Computed values

monoclinic C2F4 (P2_1/c) (at 1 GPa) was studied in HSE06+D3 (remark: without LO-TO splitting), where its top optical phonon equals 1957 cm-1.

trigonal Be2Cd4SeTe5 (P3m1) was studied in DFT-r2SCAN (remark: without LO-TO splitting), where its top optical phonon equals 515 cm-1.

rhombohedral Al7As6Sb (R3m) was studied in DFT-PBEsol (remark: without LO-TO splitting), where its top optical phonon equals 383 cm-1.

Sb4AlNAs4 (I-4) was studied in MACE-MPA-0 (machine-learned potential) (remark: doubtful: it relaxed to a cell whose proportions differ from the given one's by over 8%; without LO-TO splitting), where its top optical phonon equals 311 cm-1.

Within DFT-r2SCAN, tetragonal Ti-W compound Ti2W (I4/mmm) (+3% biaxial strain in the (001) plane) (remark: without LO-TO splitting) is found to have a top optical phonon of 288 cm-1.

Within DFT-PBEsol, hcp Ni (P6_3/mmc) (remark: without LO-TO splitting) is found to have a top optical phonon of 307 cm-1.

rhombohedral potassium sodium bismuth bromide (KNa2BiBr6) (R3) (+0.8% biaxial strain in the (0001) plane) was studied in DFT-r2SCAN (remark: without LO-TO splitting), where its top optical phonon equals 163 cm-1.

In the lab, Ga2O3 (monoclinic beta, C2/m) shows a highest zone-centre phonon of 766.9 cm⁻¹ (single crystal, 293 K, polarized micro-Raman). cubic gallium oxide (Ga2O3) (Ia-3) was studied in SevenNet-l3i5 (machine-learned potential) (remark: without LO-TO splitting), where its top optical phonon equals 663 cm-1.

rhombohedral Ag2SiTeO6 (R3) was studied in DFT-PBEsol (remark: without LO-TO splitting), where its top optical phonon equals 693 cm-1.

monoclinic lead cadmium selenide (PbCd5Se6) (C2/m) (on the lattice of PbSn5Se6) was studied in DFT-r2SCAN (remark: doubtful: a control may not isolate what it is meant to, or may not be quite as described; without LO-TO splitting), where its top optical phonon equals 157 cm-1.

Within DFT-r2SCAN, InGaPSb (Pmm2) (on the lattice of InGaAsSb) (remark: without LO-TO splitting) is found to have a top optical phonon of 300 cm-1.

Within PET-OMAD-S (machine-learned potential), HfSn2PtS8 (C2/m) (+3% biaxial strain in the (100) plane) (remark: without LO-TO splitting) is found to have a top optical phonon of 323 cm-1.

triclinic potassium zinc fluoride (K3ZnF6) (P-1) was studied in HSE03 (remark: without LO-TO splitting), where its top optical phonon equals 513 cm-1.

rhombohedral Cu-In compound CuIn2 (R-3m) was studied in DFT-r2SCAN (remark: without LO-TO splitting), where its top optical phonon equals 161 cm-1.

Within DFT-PBEsol, tetragonal barium yttrium tantalum oxide (Ba2YTaO6) (I4/m) (remark: without LO-TO splitting) is found to have a top optical phonon of 802 cm-1.

Within DFT-r2SCAN, Mg3RhGa2 (Immm) (remark: without LO-TO splitting) is found to have a top optical phonon of 296 cm-1.